SevenNet-0 (machine-learned potential) predicts that Ag3Pd8 (space group C2/m) has a volume per atom of 16.1 Å3/atom.

HSE06+D3 predicts that CH6BF4N3 (space group R3m) (P = 2 GPa) has a cell parameter a of 7.286 Å, a cell length c of 7.984 Å, a density of 1.993 g/cc, an average distance from each atom to its closest neighbor of 1.158 Å, a minimum first-shell coordination distance d_min of F of 1.383 Å and a distance from fluorine to the furthest atom in its first coordination sphere of 1.405 Å. Experimentally, CH6BF4N3 (R3m) at ambient pressure has a = 7.452, c = 9.105 Å (diffraction).

HSE06 gives AgCaTeF (space group P4/nmm) a formation enthalpy of -2.02 eV/atom.

PBEsol+D4 gives Be2Zn5S7 (space group R3m) a hole effective mass mh* harmonically averaged over directions of 0.515 m_0.

r²SCAN predicts that CoTa3 (space group Cmmm) (P = 8 GPa) has a cell parameter a of 3.546 Å, a b of 4.330 Å, a cell length c of 8.083 Å, a density of 16.11 g/cc, an average distance from each atom to its closest neighbor of 2.575 Å and an average Co-site bond length (14 nearest neighbors) of 2.818 Å.

MACE-MPA-0 (machine-learned potential) predicts that Co3Ge2S2 (space group R-3m) has a volume per atom of 14.1 Å3/atom.

SevenNet-l3i5 (machine-learned potential) predicts that Co5CuP (space group P4/mmm) has a C44 of 99.28 GPa, a ν (Hill average) of 0.288, a longitudinal wave velocity of the polycrystalline aggregate of 5.563 km/s, a transverse sound velocity vt of the polycrystalline aggregate of 3.035 km/s and a θD^el of 448.4 K.

AM05 predicts that ZnHg2Pb2Te5 (space group I-4m2) (remark: without LO-TO splitting) has a highest-frequency Γ mode without LO–TO splitting of 166 1/cm.

PBEsol+SOC predicts that Ga2HgNiSr (space group P4/mmm) has a D(E) averaged from about 0.2 eV below to about 0.2 eV above EF of 0.553 states/eV per atom.

HSE06 predicts that WU2 (space group I4/mmm) has a formation enthalpy of 0.24 eV/atom.

HSE06 gives La4N2O3 (space group C2/m) (+2.4% biaxial strain in the (001) plane) a distance from nitrogen to the furthest atom in its first coordination sphere of 2.368 Å and an εzz (z normal to the (001) plane) of -2.234 %.

GGA-PBEsol predicts that VPb2O4 (space group I4/mmm) has a D(E) averaged from about 0.2 eV below to about 0.2 eV above EF of 0.323 states/eV per atom, a spin polarization near the Fermi level of 86.60 % and a maximum spin magnetic moment on a single atom of 0.775 Bohr magnetons.

LDA gives gallium dibromide (GaBr2) (space group P-3m1) a D(E) averaged from about 0.2 eV below to about 0.2 eV above EF of 0.759 states/eV per atom, a mean magnitude of the group velocity on the Fermi surface of 3.138 10⁵ m/s, an isotropic shear modulus μ (Hill approximation) of 9.55 GPa, an E_VRH of 25.73 GPa and a ν (Hill average) of 0.347.

GGA-PBEsol gives Ni5Pt3 (space group P4/mmm) a cell parameter a of 2.659 Å, a cell length c of 13.88 Å, a density of 14.87 g/cc and an average distance from each atom to its closest neighbor of 2.517 Å.

r²SCAN+D3(BJ) predicts that Hf2TeSe6 (space group P-31m) has a density of 6.763 g/cc, an average distance from each atom to its closest neighbor of 2.685 Å, a cell parameter a of 6.640 Å, a cell length c of 6.163 Å and an average Hf-site bond length (6 nearest neighbors) of 2.674 Å.

r²SCAN predicts that Ni2RhIr7 (space group P3m1) (uniaxial [0001] strain of -3%) has an avg. transverse strain εT of 0.952 %.

r²SCAN50 gives La6O6SeS2 (space group P-31m) (with the lattice vectors of Yb6O6SeS2) a calculated minimum direct band gap of 6.854 eV.

PET-MAD-S 1.6+D3(BJ) (machine-learned potential) gives ScAg2BiS4 (space group P2/m) an isotropic shear modulus μ (Hill approximation) of 19.82 GPa, an E_VRH of 54.54 GPa, a ν (Hill average) of 0.376, a longitudinal wave velocity of the polycrystalline aggregate of 4.057 km/s, a transverse sound velocity vt of the polycrystalline aggregate of 1.811 km/s and a θD^el of 222.2 K.

SOGGA11-X gives elpasolite YbNaCs2Cl6 (ε_biax = -2.4% in the (001) plane) (remark: 4f levels left out) a calculated minimum direct band gap of 8.521 eV.

HLE17 gives Nb4TiC4 (space group I4/m) (uniaxial [110] strain of +1%) a D(E) averaged from about 0.2 eV below to about 0.2 eV above EF of 0.477 states/eV per atom.

mBJ gives NaAgTlAlS4 (space group I-4) a calculated minimum direct band gap of 2.140 eV.

r²SCAN predicts that InAu2Fe (space group Pmmm) (+3% [100] uniaxial strain, lateral dimensions fixed) has a D(E) averaged from about 0.4 eV below to about 0.4 eV above EF of 0.523 states/eV per atom, a maximum spin magnetic moment on a single atom of 3.134 Bohr magnetons, an E_strain of 6.610 meV per atom and a longitudinal stress in uniaxial tension (+) or compression (−) of 4.096 GPa.

LDA predicts that ordered Ca2Sn0.5Ge0.5S3 (space group C2/m) (remark: doubtful) has a hole effective mass mh* harmonically averaged over directions of 0.321 m_0.

HSE06 predicts that ScCaS2 (space group R-3m) has a C13 of 52.63 GPa, a C33 of 144.5 GPa, a C44 of 70.38 GPa, a ν (Hill average) of 0.219, a longitudinal wave velocity of the polycrystalline aggregate of 7.108 km/s and a transverse sound velocity vt of the polycrystalline aggregate of 4.264 km/s.

optB86b-vdW gives Au6LuY (space group Pmm2) (uniaxial [001] strain of +1.5%) a D(E) averaged from about 0.2 eV below to about 0.2 eV above EF of 0.327 states/eV per atom.

RPA@r²SCAN gives SbGaO3 (space group Cm) a formation enthalpy of -1.70 eV/atom.

GGA-PBEsol gives Mn2YC2 (space group I4/mmm) a magnetization M of 0.19 μ_B/atom.

B3LYP predicts that Tl2BaCd2Se4 (space group C2/m) has a calculated VBM–CBM gap of 2.40 eV.

r²SCAN predicts that a sheet of Sn2NbS6 has a D(E) averaged from about 0.2 eV below to about 0.2 eV above EF of 0.203 states/eV per atom.

MACE-MPA-0 (machine-learned potential) predicts that AgCoBa2N2 (space group Pmmm) has a volume per atom of 20.9 Å3/atom.

N12 predicts that Hf5Ga3 (space group P4/mmm) has a D(E) averaged from about 0.2 eV below to about 0.2 eV above EF of 0.555 states/eV per atom.

AM05 gives LiPdSr2 (space group P4/mmm) a volume per atom of 30.2 Å3/atom.